According to GGA-PBE, trigonal In2ScN3 (P-3m1) has a bulk modulus K of 173 GPa.

Measurements on NiTe (P63/mmc) find a bulk modulus of 103 GPa. At the r²SCAN level, hexagonal nickel(II) telluride shows a bulk modulus K of 106 GPa.

At the r²SCAN level, TaMo2N3 (P-62m) shows a bulk modulus K of 362 GPa.

According to GGA-PBEsol, tetragonal HfSiC2 (P-4m2) (biaxial ε∥ = +0.75%, (001) plane) has a bulk modulus K of 170 GPa.

At the GGA-PBEsol level, C49 hafnium disilicide shows a bulk modulus K of 142 GPa.

In experiments on GaAs (zincblende, F-43m) at ambient pressure, the bulk modulus is 75.5 GPa (300 K). According to GGA-PBEsol, zinc-blende GaAs (F-43m) (at 1.5 GPa) has a bulk modulus K of 77 GPa.

At the LDA level, ZrTaCN (P4/mmm) shows a bulk modulus K of 318 GPa.

Experimentally, GeS2 (amorphous) has a bulk modulus of 13.5 GPa. According to GGA-PBEsol, tetragonal germanium disulfide (I-42d) has a bulk modulus K of 22 GPa.

According to GGA-PBEsol, tetragonal Hf4CN2 (I4/mmm) has a bulk modulus K of 228 GPa.

According to GGA-PBEsol, rhombohedral KScO2 (R-3m) has a bulk modulus K of 107 GPa.

At the GGA-PBEsol level, Nowotny–Juza lithium zinc phosphide (P = 6 GPa) shows a bulk modulus K of 95 GPa.

In the lab, LiH (NaCl structure, Fm-3m) at ambient pressure shows a bulk modulus of 35.7 GPa. At the LDA level, NaCl-type lithium hydride (P = 10 GPa) shows a bulk modulus K of 72 GPa.

At the GGA-PBEsol level, B2 MgAu (Pm-3m) shows a bulk modulus K of 93 GPa.

At the PET-OMAD-S (machine-learned potential) level, YZn5 (P6/mmm) shows a bulk modulus K of 88 GPa.

According to r²SCAN, trigonal LaMg2Ge2 (P-3m1) has a bulk modulus K of 58 GPa.

At the PET-OMAD-S (machine-learned potential) level, cubic Li2AgAl (F-43m) shows a bulk modulus K of 53 GPa.

According to GGA-PBEsol, chalcopyrite lithium gallium telluride (I-42d) has a bulk modulus K of 29 GPa.

At the PET-MAD-S 1.6 (machine-learned potential) level, cubic WRuGe2 (Fm-3m) shows a bulk modulus K of 196 GPa.

At the GGA-PBEsol level, tetragonal CaLa (P4/mmm) shows a bulk modulus K of 24 GPa.

According to LDA, LiAu2Al (Fm-3m) has a bulk modulus K of 124 GPa.

According to GGA-PBEsol, cubic ZrNbMo2 (Fm-3m) has a bulk modulus K of 195 GPa.

When LuPO4 (I41/amd) is measured, the bulk modulus is 169.3 GPa (Hill average of elastic constants measured by Brillouin scattering). According to PET-OMAD-S (machine-learned potential), zircon-type lutetium phosphate (I4_1/amd) has a bulk modulus K of 116 GPa.

According to PET-OMAD-S (machine-learned potential), cubic La4P3Se (Pm-3m) has a bulk modulus K of 64 GPa.

According to GGA-PBEsol, orthorhombic ZrCo2Si2 (Fmmm) has a bulk modulus K of 200 GPa.

According to PET-OMAD-S (machine-learned potential), Mg3ZnS4 (P-43m) has a bulk modulus K of 60 GPa.

According to PET-OMAD-S (machine-learned potential), cubic Zr3TaC4 (Pm-3m) has a bulk modulus K of 236 GPa.

According to GGA-PBEsol, tetragonal SrRh2P2 (I4/mmm) has a bulk modulus K of 96 GPa.

At the GGA-PBEsol level, tetragonal AgZnPS4 (I-4) shows a bulk modulus K of 41 GPa.

At the PET-OMAD-S (machine-learned potential) level, cubic CoNi3Si8 (Pm-3m) shows a bulk modulus K of 164 GPa.

At the PET-OMAD-S (machine-learned potential) level, rhombohedral AuGaO2 (R-3m) shows a bulk modulus K of 167 GPa.

According to GGA-PBEsol, Ga3BP4 (P-43m) has a bulk modulus K of 99 GPa.

According to PET-OMAD-S (machine-learned potential), cubic NiRh3Al4 (Im-3m) has a bulk modulus K of 183 GPa.